Computed values

crystal; symmetry; system; method; remark; result; experiment
tetragonal LaYAgCu; P4mm; -; SCAN+rVV10; -; ΔHf -0.29 eV/atom; -
orthorhombic Co₂ZrSi₂; Fmmm; -; SCAN; -; volume 13.1 Å³/atom; -
orthorhombic LiGeNO; Pmmn; -; MACE-MPA-0+D3(BJ) (machine-learned potential); without LO-TO splitting; ω_max(Γ) 642 cm^-1; -
Ca2SiAl; Cmcm; -; DFT-PBEsol; -; θD^el 434.7 K; -
monoclinic GaAlSe₃; Cc; -; DFT-PBEsol; -; bulk modulus B0 32 GPa; -
trigonal GaAl₂BN₄; P3m1; -; TPSS; -; ΔHf -0.91 eV/atom; -
rhombohedral ordered Mg₀.₂Cd₀.₈S₀.₄Te₀.₆; R3m; -; DFT (LDA); -; calculated VBM–CBM gap 0.00 eV; -
Au2SnSb; R-3m; +1.5% biaxial strain in the (11-20) plane; rMS-RPBEl; -; volume 23.1 Å³/atom; -
SiC; P-6m2; -; DFT (LDA); -; volume 13.1 Å³/atom; SiC (24-layer polytype, R3m): volume = 10.37 Å³/atom (diffraction)
trigonal TiV₂MoN₄; P3m1; -; PET-OMat-S (machine-learned potential); -; bulk modulus B0 315 GPa; -
AgAlSe2; P-4m2; -; WC; doubtful: it includes the strain energy of another functional's geometry; ΔE relative to I-42d 35.01 meV/atom; -
B3As2Sb; Imm2; +1.5% uniaxial strain along [010]; DFT-PBEsol; -; calculated VBM–CBM gap 0.63 eV; -
tetragonal AgAl₃P₂Te₂; P-4m2; lattice fixed to that of AgAl₃As₂Te₂; MGGAC; -; calculated direct band gap 1.594 eV; -
PtNiB2; Pmn21; on the lattice of CoNiB2; DFT-PBEsol; -; "electron-phonon mass enhancement parameter λ 0.494; electron MFP at room temperature 5.161 nm"; -
Cs2SnGeF2Br4; Pm; -; DFT (LDA); -; ΔHf -1.95 eV/atom; -
tetragonal CoNiAl₂; P4/mmm; -; rSCAN; -; calculated VBM–CBM gap 0.00 eV; -